First-principles data

| compound | space group | case | functional | remark | result | observed |
|---|---|---|---|---|---|---|
| pseudo-hollandite Cr₅TlSe₈ | - | - | vdW-DF3-opt2 | - | local spin moment on Cr 2.65 Bohr magnetons | - |
| CuSr₂O₂Cl₂ | I4/mmm, No. 139 | - | BLYP | - | local spin moment on Cu 0.00 Bohr magnetons | ordered moment = 0.34 μB (for Cu, neutron diffraction) |
| LuSi | Cmcm | - | vdW-DF2 | - | V/N 21.1 Å3/atom | - |
| LiFePO4 | Pnma | - | RPBE | - | calculated direct gap E_g^dir 0.62 eV | - |
| A15 Nb₃Ge | - | - | MS2 | - | total magnetic moment per atom 0.00 Bohr magnetons per atom | - |
| rock salt YN | - | based on the r2SCAN crystal structure | evGW0 | - | calculated direct gap E_g^dir 1.59 eV | smallest direct gap = 1.45 eV (powder, optical absorption edge) |
| H₃PO₄ | P2₁/c, No. 14 | - | revTPSS | it relaxed far from the starting structure | calculated direct gap E_g^dir 6.32 eV | - |
| C15 LuRh2 | Fd-3m | - | HSE06+D3 | - | cell parameter a 7.305 Å | a = 7.422 Å (diffraction) |